Calculated properties

| Compound | Symmetry | Case | Theory | Remark | Result | experiment |
|---|---|---|---|---|---|---|
| WUO6 | R-3 | - | r2SCAN+U | - | B0 34 GPa | - |
| Ni5O6 | C2/m | - | r2SCAN+U | - | B0 163 GPa | - |
| SiCO4 | I-4 | (101) surface | r2SCAN+rVV10 | may be polar | E_surf 2.9 J/m2 | - |
| Mg3Nb2O8 | C2/m | - | HSE | - | computed smallest direct gap 6.07 eV | - |
| YSiBrF4 | P21/m | - | r²SCAN | - | volume 21 Å3/atom | - |
| SnSbSe2F | C2/m | - | HSE06+D3 | - | volume 23 Å3/atom | - |
| LuVSe2 | R-3m | - | r²SCAN | - | B0 75 GPa | - |
| rocksalt YSb | - | - | r2SCAN+rVV10 | - | volume 30 Å3/atom | volume = 29.28 Å³/atom (diffraction) |
| AlGaPt | F-43m | - | r²SCAN | - | B0 141 GPa | - |
| CaSiN2 | Pna21 | - | r²SCAN | - | computed E_gap 3.9 eV | CaSiN2 (orthorhombic, Pbca): optical gap = 4.16 eV (approximate value, diffuse reflection spectrum) |
| InNi2YO7 | P4122 | - | r2SCAN+U | - | formation enthalpy -1.7 eV atom⁻¹ | - |
| Pd2Mn | Immm | - | r²SCAN | - | B0 151 GPa | - |
| SnAgNaS3 | Cc | - | r²SCAN | - | crystal density 3.66 g/cm³; energy above the convex hull of competing phases 36 meV/atom; cohesive energy of the solid 3.32 eV atom⁻¹ | - |
| VTaO4 | P42 | - | r2SCAN+U | - | B0 224 GPa | - |
| Pt3Ni3Co2Fe | Pmmm | - | r²SCAN | - | formation enthalpy -0.2 eV atom⁻¹ | - |
| GaAuTe2 | P42/mbc | - | r2SCAN+rVV10 | - | G 21 GPa; Young's modulus 51 GPa | - |
| Sn2LiS4 | Fd-3m | - | r2SCAN+rVV10 | - | magnetic moment per atom 0.0 μ_B/atom | - |
| HfSeS | R3m | - | r2SCAN with the gap of HSE06, with independent particles | - | largest principal refractive index in the long-wavelength limit 3.12; WDD single-effective-oscillator energy Eo 3.9 eV | - |
| Pb2CrOsO6 | R-3 | - | r2SCAN+U | - | volume 12 Å3/atom | - |
| UHg3O6 | R-3 | temperature: 300 | HSE | - | HSE06 lattice thermal conductivity κ_lat in the c direction at 300 K from the phonon Boltzmann equation 0.95 W m⁻¹ K⁻¹ | - |
| TaTiNdO6 | Pc | - | r2SCANh | - | ion-clamped dielectric constant 4.47; minimum optical phonon frequency at q = 0 101 cm⁻¹; highest zone-centre vibrational frequency including the LO shift 875 cm⁻¹ | - |
| Au3Zn2CuSi2Te8 | P-4 | (102) facet | r²SCAN | - | E_surf 0.3 J/m2 | - |
| χ-Co3W | - | - | r²SCAN | - | G 133 GPa; Young's modulus 340 GPa | - |
| half-Heusler BiNiY | - | - | r²SCAN | - | magnetic moment per atom 0.0 μ_B/atom | - |